compound  symmetry  system  method  theoretical band gap [eV]  experimental value
OsGaIn  I4mm  on the lattice of OsGaAl  r²SCAN+rVV10  0.0  -
KZrF5  No. 71  biaxially strained by -1% in the (001) plane  DD-r²SCANH  12.8  -
MnO2  No. 58  pressurized to 4.5 GPa  TASK  0.0  MnO2 (pyrolusite, P42/mnm) at ambient pressure: band gap = 0.25 eV
In3AlP4  No. 25  -  HSE06  1.9  In3AlP4 (alloy, P63mc): band gap = 2.05 eV (nanostructure, 300 K, cathodoluminescence)
YHBr2  P63/mmc  +2.4% biaxial strain in the (0001) plane, other dimensions held  B3PW91  4.9  -
MgHgGe2As4  I-4  +2.4% uniaxial strain along [001]  WC  0.0  -
HgGa4P4Te  No. 160  -  HISS  0.8  -
Ca3HfZr2N6  C2/m  -  PBEsol  0.4  -
HfGaAl2  Fmmm  -  MS2  0.0  -
Zn3Mg2STe4  No. 160  -  r²SCANh  1.5  -
SnPtS4  No. 10  -  LAK  0.2  -
Li2MgSiSe4  No. 82  -  HSE06  3.9  -